DFT results

## rhombohedral Hf<sub>2</sub>NiGa<sub>3</sub> in #166
r²SCAN results
largest atomic magnetic moment: 0.47 μB
μ<sub>0M</sub>: 0.00 T
modulus of the electron spin polarization P(E<sub>F</sub>): 0.00 %
magnetic energy difference ΔE = E<sub>other</sub> − E<sub>FM</sub> (lowest-energy other order): -9 meV per magnetic atom

## cubic La<sub>2</sub>O in #227
r²SCAN results
largest atomic magnetic moment: 0.12 μB
μ<sub>0M</sub>: 0.18 T
modulus of the electron spin polarization P(E<sub>F</sub>): 9 %

## trigonal Fe<sub>7</sub>GaAl<sub>4</sub> in #164
r²SCAN results
largest atomic magnetic moment: 2.63 μB
μ<sub>0M</sub>: 1.29 T
modulus of the electron spin polarization P(E<sub>F</sub>): 52 %
magnetic energy difference ΔE = E<sub>other</sub> − E<sub>FM</sub> (lowest-energy other order): 23 meV per magnetic atom

## tetragonal Pd<sub>3</sub>Pt<sub>4</sub>Al in #139
r²SCAN results
remark: the magnetic order is undecided
largest atomic magnetic moment: 0.11 μB
μ<sub>0M</sub>: 0.05 T
modulus of the electron spin polarization P(E<sub>F</sub>): 7 %
magnetic energy difference ΔE = E<sub>other</sub> − E<sub>FM</sub> (lowest-energy other order): 0.0 meV per magnetic atom

## monoclinic Pa<sub>2</sub>VS<sub>6</sub> in #12
r²SCAN+rVV10 results
largest atomic magnetic moment: 2.05 μB
μ<sub>0M</sub>: 0.00 T
magnetic energy difference ΔE = E<sub>other</sub> − E<sub>FM</sub> (lowest-energy other order): -32 meV per magnetic atom

## rhombohedral Sc<sub>2</sub>MoAl<sub>3</sub> in #166
r²SCAN results
remark: the magnetic order is undecided
largest atomic magnetic moment: 0.21 μB
μ<sub>0M</sub>: 0.00 T
modulus of the electron spin polarization P(E<sub>F</sub>): 0.00 %
magnetic energy difference ΔE = E<sub>other</sub> − E<sub>FM</sub> (lowest-energy other order): -2 meV per magnetic atom

## tetragonal YMnSi in #129
r²SCAN results
largest atomic magnetic moment: 3.59 μB
μ<sub>0M</sub>: 0.00 T
modulus of the electron spin polarization P(E<sub>F</sub>): 0.00 %
magnetic energy difference ΔE = E<sub>other</sub> − E<sub>FM</sub> (lowest-energy other order): -164 meV per magnetic atom

## orthorhombic MnCoSi in Pnma
r²SCAN results
largest atomic magnetic moment: 3.37 μB
μ<sub>0M</sub>: 1.28 T
modulus of the electron spin polarization P(E<sub>F</sub>): 5 %
magnetic energy difference ΔE = E<sub>other</sub> − E<sub>FM</sub> (lowest-energy other order): 78 meV per magnetic atom
measured: ordered moment = 2.6 μB (TiNiSi type, for Mn)

## CoTe in P63/mmc
r²SCAN results
largest atomic magnetic moment: 1.53 μB
μ<sub>0M</sub>: 0.00 T
modulus of the electron spin polarization P(E<sub>F</sub>): 0.00 %
magnetic energy difference ΔE = E<sub>other</sub> − E<sub>FM</sub> (lowest-energy other order): -8 meV per magnetic atom

## Fe5CoGa2 in R3m
r²SCAN results
largest atomic magnetic moment: 2.77 μB
μ<sub>0M</sub>: 1.703 T
modulus of the electron spin polarization P(E<sub>F</sub>): 48 %
magnetic energy difference ΔE = E<sub>other</sub> − E<sub>FM</sub> (lowest-energy other order): 48 meV per magnetic atom

## cubic CoGe
r²SCAN results
remark: the magnetic order is undecided
largest atomic magnetic moment: 0.50 μB
μ<sub>0M</sub>: 0.00 T
modulus of the electron spin polarization P(E<sub>F</sub>): 0.00 %
magnetic energy difference ΔE = E<sub>other</sub> − E<sub>FM</sub> (lowest-energy other order): -3 meV per magnetic atom

## rhombohedral Zr<sub>2</sub>Mn<sub>3</sub>Ni in #166
r²SCAN results
largest atomic magnetic moment: 3.23 μB
μ<sub>0M</sub>: 0.90 T
modulus of the electron spin polarization P(E<sub>F</sub>): 14 %
magnetic energy difference ΔE = E<sub>other</sub> − E<sub>FM</sub> (lowest-energy other order): 38 meV per magnetic atom

## Fe5Ir3 in P4/mmm
r²SCAN results
largest atomic magnetic moment: 3.33 μB
μ<sub>0M</sub>: 0.00 T
modulus of the electron spin polarization P(E<sub>F</sub>): 0.00 %
magnetic energy difference ΔE = E<sub>other</sub> − E<sub>FM</sub> (lowest-energy other order): -6 meV per magnetic atom

## La5Ga2Bi in I4/mcm
r²SCAN results
largest atomic magnetic moment: 0.09 μB
μ<sub>0M</sub>: 0.04 T
modulus of the electron spin polarization P(E<sub>F</sub>): 22 %
magnetic energy difference ΔE = E<sub>other</sub> − E<sub>FM</sub> (lowest-energy other order): 10 meV per magnetic atom

## tetragonal Zr<sub>4</sub>MnCu in #123
r²SCAN results
largest atomic magnetic moment: 3.80 μB
μ<sub>0M</sub>: 0.34 T
modulus of the electron spin polarization P(E<sub>F</sub>): 41 %
magnetic energy difference ΔE = E<sub>other</sub> − E<sub>FM</sub> (lowest-energy other order): 10 meV per magnetic atom

## orthorhombic LuFe<sub>4</sub>Ge<sub>2</sub> in #58
r²SCAN results
largest atomic magnetic moment: 2.64 μB
μ<sub>0M</sub>: 1.094 T
modulus of the electron spin polarization P(E<sub>F</sub>): 9 %
magnetic energy difference ΔE = E<sub>other</sub> − E<sub>FM</sub> (lowest-energy other order): 21 meV per magnetic atom
measured: ordered moment = 0.44 μB (orthorhombic low-temperature phase, powder, for Fe, neutron diffraction)